First-principles data

Compound, Space group, System, Theory, Result, lab value
CrVO4-type O4PV, Cmcm, "-2.25% (001) biaxial strain, out-of-plane dimension fixed", r2SCAN, maximum atom-resolved spin moment 1.883 Bohr magnetons; average in-plane stress (σxx + σyy)/2 (tensile > 0) -8.348 GPa, "unstrained O4PV (Cmcm): ordered moment = 0.8 μB (for V, 2 K, neutron powder diffraction)"
Cd2S3Zn, C2, "+2% (001) biaxial strain, out-of-plane dimension fixed", PBEsol, electron band mass 0.12 m₀, -